| Compound | Space group | Method | Volume [Å³/atom] | experiment |
|---|---|---|---|---|
| LaBeSbO5 | C2/c, monoclinic | r2SCAN | 12.2 | - |
| Cd3ZnGe2Si2As8 | P-4, tetragonal | r²SCAN+rVV10 | 23.7 | - |
| GaAsO4 | I41md | r2SCAN | 9.5 | GaAsO4 (P3121): volume = 13.63 Å³/atom (293 K, diffraction) |
| Y2PaRu2 | Immm, orthorhombic | r2SCAN | 22.9 | - |
| AlB2-type yttrium diboride | - | r2SCAN | 12.1 | volume = 12.12 Å³/atom (diffraction) |
| HfTi3O8 | Cm | HSE06+D3 | 11.8 | - |
| InGa2N3 | Cmc2_1, orthorhombic | r²SCANh | 12.5 | - |
| Y3Ni2B2N3 | I4/mmm, tetragonal | r2SCAN | 12.0 | - |